First-principles data

Calculations on MnPS₃ (C2/m) with SCAN (remark: in its own antiferromagnetic order) yield a magnetic moment of 0.00 μB/atom.

With PBE+D3, we obtain for corundum-type V₂O₃ (R3̄c) (remark: in its own antiferromagnetic order) a magnetic moment of 0.00 μB/atom.

In the lab, GdRh (phase not stated) shows a saturation moment per atom of 3.3 μB (4.2 K). With revPBE, we obtain for CsCl-type GdRh a magnetic moment of 3.51 μB/atom.

Calculations on TmNi₂B₂C (I4/mmm) with AM05 (remark: 4f moments left out) yield a magnetic moment of 0.00 μB/atom.

With revPBE+D3, we obtain for GdCd4O(BO3)3 (Cm) (remark: in its own antiferromagnetic order) a magnetic moment of 0.00 μB/atom.

Calculations on monoclinic CrS with r2SCAN+D4 (remark: in its own antiferromagnetic order) yield a magnetic moment of 0.00 μB/atom.

With PBE, we obtain for hexagonal CrH (P6₃/mmc) a magnetic moment of 0.00 μB/atom.

With BEEF-vdW, we obtain for Rb2CuCl4 (Cmce) a magnetic moment of 0.14 μB/atom.

With PBE, we obtain for Cr₂GaC (P6₃/mmc) (remark: in its own antiferromagnetic order) a magnetic moment of 0.00 μB/atom.

Calculations on rutile-type MnF₂ with BEEF-vdW (remark: in its own antiferromagnetic order) yield a magnetic moment of 0.00 μB/atom.

With rev-vdW-DF2, we obtain for B2 RuGa (Pm-3m) a magnetic moment of 0.00 μB/atom.

Measurements on FeGe (P213) find a net moment of 0.5 μB/atom (on a bulk sample). With PBEsol, we obtain for B20 FeGe (P213) a magnetic moment of 0.51 μB/atom.

With r2SCAN, we obtain for C14 HfMn₂ (remark: in its own antiferromagnetic order) a magnetic moment of 0.00 μB/atom.

In experiments on Fe4N (Pm-3m), the saturation moment per atom is 1.77 μB. Calculations on γ′-Fe₄N (Pm3̄m) with r2SCAN-L yield a magnetic moment of 2.07 μB/atom.

Calculations on C15 ZrCo₂ (Fd3̄m) with r2SCAN+D3 yield a magnetic moment of 0.67 μB/atom.

Calculations on Bi₂Fe₄O₉ (Pbam) with PBE+D3 (remark: D3 may have made this false; in its own antiferromagnetic order) yield a magnetic moment of 0.00 μB/atom.